At the r2SCAN level, monoclinic NaLi3H8N4 in C2 (at 3 gigapascals) shows an effective mass of electrons of 0.53 mₑ.

According to SCAN, monoclinic ordered Ge1.5Si1.5N4 in Pm (+0.75% (001) biaxial strain) has an effective mass of electrons of 0.35 mₑ.

At the PBE level, tetragonal ordered CdS0.5Se0.5 in P-4m2 (-1.2% (001) biaxial strain) shows an effective mass of electrons of 0.08 mₑ.

Experimentally, SrTiO3 (Pm-3m) has an electron mass of 1.5 mₑ (a cyclotron mass, at a low temperature, by quantum oscillations, on electron-doped single crystals). According to GLLB-SC, tetragonal SrTiO3 in P4mm has an effective mass of electrons of 0.71 mₑ.

At the MS2 level, monoclinic ordered Si0.5Ge0.5 in C2/c (remark: doubtful) shows an effective mass of electrons of 0.27 mₑ.

According to PBE, TiBr4 in C2/c (+1.2% biaxial strain in the (001) plane) has an effective mass of electrons of 3.50 mₑ.

According to PW91, tetragonal Ba2ZrTiO6 in P4/mmm (at 4 gigapascals) (remark: doubtful) has an effective mass of electrons of 0.69 mₑ.

According to PBE+D3, cubic CsGeBr3 in Pm-3m (at 0.5 GPa) has an effective mass of electrons of 0.11 mₑ.